Simulation summary

PBE run on Fe3O10P2 (C2/m, no. 12), +2% axial strain in the [100] direction finished: lattice parameter a = 13.90 Å, lattice parameter b = 5.233 Å, unit-cell parameter c = 5.155 Å, calculated density = 3.677 g/cm^3, average nearest-neighbor distance = 1.654 Å, shortest bond length from Fe to its first coordination sphere = 1.862 Å
MACE-MPA-0 (machine-learned potential) run on PdTe2 (P-3m1, no. 164), pressurized to 1.5 GPa finished: V/N = 24.6 A^3/atom [experiment: PdTe2 (P-3m1) at ambient pressure: volume 23.90 Å³/atom (113 K, diffraction)]
r2SCAN run on HfZr2TiO8 (C222), -3% uniaxial strain along [100] finished: elastic strain energy = 5.137 meV atom⁻¹, stress along the uniaxial loading direction (positive for tension) = -3.886 GPa
r2SCAN run on AlLa2LuO6 (C2/m, no. 12), -2.4% axial strain in the [010] direction finished: hole effective mass (harmonic mean over directions) = 1.293 m_0, elastic strain energy = 5.609 meV atom⁻¹, stress along the uniaxial loading direction (positive for tension) = -5.703 GPa
LDA run on ReSSe (P6_3mc, no. 186), pressurized to 2 GPa finished: average DOS within approximately ±0.2 eV of the Fermi level = 0.722 states/eV per atom
HSE06@PBE run on rhombohedral KNbO3 (R3m), +2% uniaxial strain along [11-20] finished: calculated lowest direct band-gap energy E_dir = 4.793 eV
PET-OMat-S (machine-learned potential) run on ZnCd3O4 (P-43m) finished: V/N = 15.8 A^3/atom
SCAN run on LiGaTe2 (R-3m) finished: average DOS within approximately ±0.2 eV of the Fermi level = 0.290 states/eV per atom, average electron speed at the Fermi level = 4.626 10⁵ m/s